At the r²SCAN level, barium molybdenum oxide (BaMo2O4) (No. 74) shows a maximum site-projected spin moment of 2.294 Bohr magnetons.
At the r²SCAN level, the Mg-Mn-Au-Zn compound MgMnAu4Zn2 (No. 123) shows a formation energy per atom of -0.36 eV/atom.
According to rigid-ion Morse (force field), rock salt CoO (No. 225) (+1.6% biaxial strain in the (110) plane) (remark: not the ground state) has a V/N of 9.8 Å³ per atom. As measured, unstrained CoO (Fm-3m) has a volume of 9.68 Å³/atom (diffraction).
According to MACE-MPA-0 (machine-learned potential), Cd3 Hg1 S3 Te1 (No. 156) (on the lattice of HgMg3S3Te) has a compression modulus of 60 GPa.
According to HISS, C32H30O8S2 (No. 2) has a calculated minimum direct energy gap of 1.301 eV.
At the r²SCAN level, MgPd2Ag (F-43m) shows a volumetric mass density of 8.967 g cm⁻³, a nearest-neighbor distance averaged over all atoms of 2.748 angstrom, a lattice parameter a of 6.346 angstrom and a shortest distance between palladium and a neighbouring atom of 2.748 angstrom.
At the SevenNet-0 (machine-learned potential) level, Ca2Cu2BiSb (P-4m2) shows a Hill shear modulus of 17.30 GPa, an E_Hill of 46.29 GPa, a C11 of 70.19 GPa, a C12 of 40.46 GPa, a C13 of 32.85 GPa and a C33 of 76.10 GPa.
At the r²SCAN level, Al5 As5 In1 Sb1 (No. 8) shows a calculated band gap of 1.37 eV.
According to PBEsol, sodium actinium iron oxide (NaAc2FeO6) (No. 225) (remark: not the ground state) has a Hill shear modulus of 72.97 GPa, an E_Hill of 188.2 GPa, a C11 of 287.1 GPa, a C12 of 80.11 GPa, a C44 of 57.57 GPa and a maximum site-projected spin moment of 2.256 Bohr magnetons.
According to MS-PBEl, barium cerium manganese oxide (BaCeMn2O6) (No. 123) has a magnetization M of 0.80 Bohr magnetons per atom.
At the r²SCAN level, Al7P2NSb4 (R3m) shows a volumetric mass density of 3.732 g cm⁻³, a nearest-neighbor distance averaged over all atoms of 2.386 angstrom, a lattice parameter a of 4.060 angstrom, a c lattice constant of 70.31 angstrom and an average N-site bond length (4 nearest neighbors) of 2.251 angstrom.
At the r²SCAN level, In1 Mg2 O6 Sb1 (No. 146) shows a V/N of 11.2 Å³ per atom.
At the WC level, iron gallium germanide (Fe6GaGe) (No. 187) (-3% biaxial strain in the (0001) plane, other dimensions held) shows a calculated band gap of 0.00 eV.
According to MACE-MPA-0 (machine-learned potential), BaSr2MgTe4 (P2/m) has a Hill shear modulus of 18.01 GPa, an E_Hill of 46.07 GPa, a Hill-averaged Poisson ratio of 0.279, an aggregate compressional wave velocity VP of 3.505 km s⁻¹, an isotropic aggregate VS of 1.940 km s⁻¹ and a θD from elastic constants of 193.6 K.
At the HSE06 level, C3Si (Pmma) (+1.5% biaxial strain in the (001) plane) shows a calculated minimum direct energy gap of 1.702 eV, an elastic strain energy of 7.050 meV per atom and a direction-averaged in-plane stress σip (positive for tension) of 9.426 GPa.
At the PBEsol level, lead magnesium tungsten oxide (Pb2MgWO6) (No. 14) shows a V/N of 12.6 Å³ per atom. In experiments on Pb2MgWO6 (Pnma), the volume is 12.90 Å³/atom (diffraction).
According to PBEsol, zirconium tungsten antimonide (Zr6WSb2) (No. 189) has a C33 of 162.3 GPa, a C44 of 74.39 GPa, a Hill-averaged Poisson ratio of 0.317, an aggregate compressional wave velocity VP of 4.742 km s⁻¹, an isotropic aggregate VS of 2.454 km s⁻¹ and a θD from elastic constants of 294.5 K.
At the vdW-DF-cx level, ordered Ta0.5Nb0.5W (No. 47) (+3% biaxial strain in the (001) plane) shows a calculated band gap of 0.00 eV.
According to HSE06, sodium lithium zinc sulfide (NaLiZnS2) (No. 156) (on the lattice of NaLiZnSe2) has a nearest-neighbor distance averaged over all atoms of 2.520 angstrom and an average S-site bond length (4 nearest neighbors) of 2.479 angstrom.
At the PET-OMat-S (machine-learned potential) level, FeHf2Si2 (P4/mbm) shows a softest optical mode frequency at q = 0 (negative if unstable) of 20.05 1/cm.
At the LDA level, C11H6ClO3P (No. 2) shows a V/N of 10.2 Å³ per atom. In experiments on it, the volume is 11.48 Å³/atom (143 K, diffraction).
At the r²SCAN level, CuGeSiP3 (Cm) (Cm order with 57% unlike pairs) shows a calculated band gap of 0.00 eV.
According to rVV10, C4H6N4O4 (No. 148) (at 2 GPa) has a V/N of 8.5 Å³ per atom. When C4H6N4O4 (R-3) at ambient pressure is measured, the volume is 9.41 Å³/atom (293 K, diffraction).
According to optPBE-vdW, HgP2 (R3m) has a compression modulus of 25 GPa.